{"compound": "Hg1 O2 Rb2", "space_group": "I4/mmm", "method": "r2SCAN", "length of lattice vector a [angstrom]": 4.135, "lattice parameter c [angstrom]": 14.25, "observed": "a = 4.139, c = 14.239 Å (diffraction)"}
{"compound": "Pb4 Se5 Sr2 Te1", "space_group": "C2", "method": "r2SCAN", "hole conductivity effective mass (directional harmonic mean) [m_e]": 0.256, "excess enthalpy over a mechanical mixture of Immm SrPb2Te3 and Immm SrPb2Se3 [meV/atom]": 10.26}
{"compound": "Ag1 I3 Tl2", "space_group": "R-3", "system": "substitutional Br impurity at the I site (Br(I)) (1-fold site), 1 in 18", "method": "PBEsol", "substitution energy [eV]": -0.19}
{"compound": "β-Li3TaO4", "space_group": "C2/c", "system": "substitutional Ru impurity at the Ta site (Ru(Ta)), 1 in 4", "method": "vdW-DF2", "total spin moment per cell [μ_B]": 3.001, "largest local spin magnetic moment μ_spin [μ_B]": 1.918}